CsAlTe2 in C2 (no spin) was studied in PBE, where its atomic volume equals 41.4 Å³/atom.
NbCoB in I4/mmm was studied in r²SCAN, where its atomic volume equals 11.1 Å³/atom.
Within HSE06+D3, SrGeOSe₂ in P2₁2₁2₁ is found to have an atomic volume of 22.8 Å³/atom.
Within r²SCAN, Cu₄S₃ in R3̄m is found to have an atomic volume of 16.6 Å³/atom.
K₃Ag₈F₆ in P3̄ (NM calculation) was studied in r²SCAN, where its atomic volume equals 17.0 Å³/atom.
Measurements on Rb2NaBiF6 (Fm-3m) find a volume of 18.24 Å³/atom (diffraction). elpasolite Rb₂NaBiF₆ was studied in r2SCAN+rVV10, where its atomic volume equals 17.7 Å³/atom.
Experimentally, BaCo2(PO4)2 (P-3) has a volume of 15.01 Å³/atom (diffraction). BaCo₂(PO₄)₂ in P3̄ was studied in r²SCAN, where its atomic volume equals 15.3 Å³/atom.
As measured, HgSe (F-43m) has a volume of 28.07 Å³/atom (diffraction). Within r²SCAN, mercury selenide in I4 (NM calculation) is found to have an atomic volume of 38.7 Å³/atom.
Measurements on NaBeAs (P63/mmc) find a volume of 18.85 Å³/atom (diffraction). NaBeAs in Pnma was studied in HSEsol, where its atomic volume equals 15.8 Å³/atom.
Within r²SCAN, Ti₆Al₂CO in P4/mbm is found to have an atomic volume of 14.1 Å³/atom.
Within r²SCAN, CaTa₂O₄ in Pnnm is found to have an atomic volume of 12.5 Å³/atom.
Within r²SCAN, Re₃Ru₂Be in P6̄2m is found to have an atomic volume of 13.6 Å³/atom.
Within r²SCAN, ScMgGa in P6̄2m is found to have an atomic volume of 20.6 Å³/atom.
Lu₂Hf₄O₁₁ in Cm was studied in r²SCAN, where its atomic volume equals 11.9 Å³/atom.
LiPd2Tl in I4/mmm was studied in r²SCAN, where its atomic volume equals 16.1 Å³/atom.
Within r²SCAN, MgVO2 in P-1 (no spin) is found to have an atomic volume of 9.0 Å³/atom.